According to MS-B86bl, YHBrI (space group P-3m1) (remark: doubtful: it includes the strain energy of another functional's geometry) has an energy of formation of -1.36 eV per atom.
At the DFT-r2SCAN level, Tl₂Ga₂Se₃S (space group Fmm2) shows an energy of formation of -0.69 eV per atom.
According to DFT (LDA), ScGeSbSe4 (space group R3m) (-0.8% biaxial strain in the (0001) plane) has a volume of 23.1 Å³ per atom.
According to DFT-HSE06, CsNaBr2 (space group P4/nmm) (on the lattice of CsAgBr2) has a mean electron mass of 0.36 electron masses.
Experimentally, CdO (Fm-3m) has a smallest direct gap of 2.26 eV (polycrystal, optical, degenerate n-type, annealed at 900 C, Burstein-shifted, photocurrent spectroscopy). According to DFT-HSE06, CdO (space group P6₃mc) (under 4 GPa) has a calculated smallest direct gap of 1.045 eV.
At the GAM level, Li₃CrH₆ (space group C2/m) shows a largest spin moment on one atom of 3.105 μB.
According to DFT-PBEsol, Co2Pt (space group Cmcm) has a net moment of 1.28 μB per atom.
According to DFT-PBEsol, La₅As₄Bi (space group I4/mmm) has a volume of 29.9 Å³ per atom.
According to rev-vdW-DF2, Hf₂VSe₄Te₂ (space group C2/m) (under 6 GPa) has a net moment of 0.16 μB per atom.
At the DFT-PBEsol level, SmIrAl₆ (space group P4/mmm) (remark: not the ground state) shows a volume of 18.9 Å³ per atom.
At the DFT-r2SCAN level, Sc2Cu2Sn (space group P4/mbm) shows a density of 6.227 g/cm³, a mean distance to the nearest neighbour of 2.652 Å, a lattice constant a of 7.128 Å, a lattice constant c of 3.523 Å and a mean distance from the Sn site to its 14 nearest neighbours of 3.133 Å.
At the DFT-PBEsol level, Co₄PtPdNi₂ (space group Cmmm) (under 10 GPa) shows a net moment of 1.12 μB per atom.
As measured, unstrained BN (F-43m) has a volume of 5.91 Å³/atom (diffraction). At the PET-OMat-S (machine-learned potential) level, zinc blende BN ((111) biaxial strain, ε = +1%) shows a volume of 6.1 Å³ per atom.
At the DFT-PBEsol level, Pb₂SiGe₂ (space group Cm) shows a volume of 28.4 Å³ per atom.
According to DFT-r2SCAN, TiN2 (space group Pnnm) has a volume of 9.6 Å³ per atom.
At the RPA@PBEsol level, VMnAl2 (space group P4/mmm) (remark: doubtful: it includes the strain energy of another functional's geometry) shows an energy of formation of -0.23 eV per atom.